Computed values

Cs2SnGeBr3Cl3 (Pmmm), +1.5% biaxial strain in the (001) plane; PBEsol; longest distance from Cl to its first shell of neighbours: 2.780 Å; strain normal to the (001) plane: -0.504 %
SOD-magnesium oxide; PBE; volume: 14.8 Å³ per atom; vs measured: MgO (Fm-3m): volume = 9.35 Å³/atom (300 K, diffraction)
ScPb2SbS6 (Fm-3m, #225); PBEsol; density: 5.519 g/cm³; mean distance to the nearest neighbour: 2.638 Å; lattice constant a: 9.764 Å; mean distance from the Sb site to its 6 nearest neighbours: 2.433 Å
ScGa2AlO6 (R3, #146); LDA; calculated smallest direct gap: 4.298 eV
Ta2VC3 (C2/c, #15), under +3.38% shear between [100] and [010]; PBE; calculated band gap: 0.00 eV
NaZnHCl2 (Pmmm, #47), pressurized to 20 GPa; LDA; hole mass (harmonic mean over directions): 0.904 m_e
TiMo (Pm-3m, #221); PBEsol; volume: 15.3 Å³ per atom
Ba2NbPbO6 (Amm2, #38); r2SCAN (remark: doubtful); density of states within about 0.2 eV of the Fermi level: 0.053 states/eV per atom
SnPt2Te6 (P-3m1, #164), -2.4% axial strain along [0001] at fixed cross-section; PBE+D3(BJ); density of states within about 0.2 eV of the Fermi level: 0.434 states/eV per atom; energy relative to the unstrained cell: 3.726 meV/atom; uniaxial stress, positive in tension: -2.114 GPa
Sn2CN4 (Aea2, #41); PBEsol (remark: doubtful); hole mass (harmonic mean over directions): 1.191 m_e
ZrRuSi (P-62m, #189), pressurized to 3 GPa; PBEsol; volume: 15.4 Å³ per atom; vs measured: ZrRuSi (P-62m) at ambient pressure: volume = 15.78 Å³/atom (diffraction)
LaBi2FeO6 (R3); PBE; formation energy: -1.69 eV per atom